Calculated properties

When AlB2-type HfB2 (space group P6/mmm) is calculated with PBEsol, the density of states within about 0.2 eV of the Fermi level is 0.092 states/eV per atom.

When Ba5Sb2OTe (space group P4/mmm) is calculated with HSE06, the bulk modulus is 34 GPa.

When Fe4Co8SiGe3 (space group Pm-3m) is calculated with r2SCAN, the net magnetic moment is 1.50 μB/atom.

We ran r2SCAN+rVV10 on α-GeSe (space group Pnma) (-3% biaxial strain in the (001) plane) and found that its lattice constant a is 10.68 Å, its lattice constant b is 3.691 Å, its lattice constant c is 4.710 Å, its density is 5.425 g/cm³, its mean distance to the nearest neighbour is 2.534 Å and its shortest distance from Se to its first shell of neighbours is 2.534 Å. Experiment gives GeSe (Pnma) a = 10.842, b = 3.839, c = 4.395 Å (295 K, powder XRD, on the paper's own axes). Experiment gives unstrained GeSe (orthorhombic, Pnma) a density of 5.6 g/cm³ (298 K).

We ran PBEsol on HfPdCdAl (space group F-43m) and found that its formation energy is -0.37 eV/atom.

We ran r2SCAN on CaAg6Ge2 (space group P4/mmm) (-2% biaxial strain in the (001) plane) and found that its theoretical band gap is 0.00 eV.

When Hf2SnSSe5 (space group P3m1) is calculated with LDA (remark: doubtful: it includes the strain energy of another functional's geometry), the formation energy is -1.04 eV/atom.

We ran r2SCAN on Zr6N6TeS2 (space group P-31m) and found that its volume is 15.4 Å³/atom.